DFT results

* tetragonal AuPd2Sn in I-4m2, cell parameters taken from AuAg2Sn: PBEsol density of states within about 0.2 eV of the Fermi level 0.554 states/eV per atom, mean Fermi velocity 6.794 10⁵ m/s, Drude plasma energy (mean over directions) 6.348 eV, Drude plasma energy (in the basal plane) 6.273 eV, Drude plasma energy (along c) 6.496 eV, resistivity times mean free path, ρλ (mean over directions) 9.030 10⁻¹⁶ Ω m²
* NiAs-type niobium monosulfide, (10-10) in-plane biaxial strain of +3%: HSE06 density of states within about 0.2 eV of the Fermi level 0.577 states/eV per atom, mean Fermi velocity 6.326 10⁵ m/s, energy relative to the unstrained cell 28.53 meV/atom, mean in-plane stress, positive in tension 9.623 GPa
* rhombohedral BaSrTe2 in R3m: r2SCAN lowest optical phonon at the zone centre (negative if imaginary) 73.17 cm⁻¹, mean lattice thermal conductivity at 300 K 3.509 W/(m K), lattice thermal conductivity across the c axis at 300 K 3.395 W/(m K), lattice thermal conductivity along the c axis at 300 K 3.738 W/(m K), mean lattice thermal conductivity at 300 K with a single isotope of each element 3.580 W/(m K)
* MnPt5 in P4/mmm: PBEsol (remark: not the ground state) formation energy -0.11 eV/atom
* rhombohedral HgCd3STe3 in R3m: r2SCAN volume 32.7 Å³/atom
* tetragonal Zr4AgGa in I422: MACE-MPA-0 (machine-learned potential) shear modulus (Hill average) 21.73 GPa, Young's modulus (Hill average) 60.12 GPa, elastic constant C11 106.0 GPa, elastic constant C12 90.91 GPa, elastic constant C13 68.36 GPa, elastic constant C33 108.1 GPa
* Na2ThP2 in P-3m1: LDA+SOC formation energy -0.84 eV/atom
* hexagonal BaPtGa in P6_3/mmc, cell parameters taken from SrPtGa: r2SCAN mean distance to the nearest neighbour 2.781 Å, mean distance from the Ba site to its 12 nearest neighbours 3.353 Å
* cubic Ba2RuGaO6 in Fm-3m: HSE06 (remark: not the ground state) magnetic moment 0.30 μB/atom
* hexagonal Sc5C3N in P6_3mc, [0001]–[1-100] shear strain: +3%: HSEsol computed smallest direct gap 0.568 eV
* CsCl-type AuMg: AM05+SOC volume 17.2 Å³/atom [experiment: volume 17.48 Å³/atom (diffraction)]
* monoclinic ScGaAu2O6 in P2/m: r2SCAN lattice constant a 6.307 Å, lattice constant b 3.067 Å, lattice constant c 6.463 Å, density 8.244 g/cm³, mean distance to the nearest neighbour 1.985 Å, β of the conventional cell 103.1 °